{"compound": "Li-Ag-Cd compound Li2AgCd", "system": "(100)-oriented film, thickness ≈ 11 Å, indexed as {110} in the underlying cubic cell", "method": "PBEsol", "unit-cell edge length a [Å]": 4.575, "b-axis lattice constant [Å]": 6.451, "average nearest-neighbour interatomic distance [Å]": 2.738, "distance between the outermost atomic planes [Å]": 9.203}
{"compound": "trigonal Li-Al compound Li5Al4(11-20) surface", "space_group": "P-3m1, no. 164", "system": "t_film = 4.5 Å", "method": "PBE", "workfunction [eV]": 3.00}
{"compound": "rhombohedral TlGaGe2Te2", "space_group": "R3m, no. 160", "system": "2D sheet, layer count 1", "method": "r2SCAN+rVV10", "remark": "doubtful", "CBM depth below vacuum [eV]": 4.64}
{"compound": "monoclinic Hg2TiSe4 (mercury titanium selenide)", "space_group": "C2, no. 5", "method": "r2SCAN", "V/N [Å3/atom]": 28.1}
{"compound": "rhombohedral ScAlSb2 (scandium aluminum antimonide)", "space_group": "R3m, no. 160", "system": "(11-20) slab, t_film = 4.5 Å", "method": "PBE", "remark": "doubtful: the cells may differ in a second way, such as a distortion that only some of them made, so their differences needn't come from the stated change", "CBM depth below vacuum [eV]": 3.97}
{"compound": "theta-Al2O3", "space_group": "C2/m, no. 12", "method": "PBE", "V/N [Å3/atom]": 9.7, "experimental value": "volume = 9.37 Å³/atom (diffraction)"}
{"compound": "beta-Si3N4", "system": "neutral Si vacancy, 28 atoms/cell", "method": "RPBE", "M_tot per cell [Bohr magnetons]": 3.985, "maximum local spin moment [Bohr magnetons]": 0.918}
{"compound": "corundum-type In2O3(0001) surface", "system": "t_film = 9.8 Å", "method": "PBE+D3(BJ)", "VBM depth below vacuum [eV]": 6.27, "experimental value": "In2O3 (Ia-3): ionisation energy = 8.15 eV"}
{"compound": "trigonal SnSiC2", "space_group": "P3m1, no. 156", "system": "neutral C vacancy (next to 3 Si and 1 Sn), 36 atoms/cell", "method": "PBEsol", "remark": "doubtful", "M_tot per cell [Bohr magnetons]": 0.202, "maximum local spin moment [Bohr magnetons]": 0.013}
{"compound": "monoclinic Ti3TaNb2C6 (titanium tantalum niobium carbide)", "space_group": "P2/m, no. 10", "method": "r2SCAN", "average nearest-neighbor distance around Ta (CN = 6) [Å]": 2.213, "average nearest-neighbor distance around Nb (CN = 6) [Å]": 2.216}
{"compound": "monoclinic Ag2Te(010) surface", "system": "t_film = 6.8 Å", "method": "r2SCAN+D4", "VBM depth below vacuum [eV]": 5.02}
{"compound": "GeSn7", "space_group": "P-43m", "system": "neutral Ge interstitial, 32-atom cell, Sn-rich", "method": "PET-OMat-S (machine-learned potential)", "E_f [eV]": 1.42}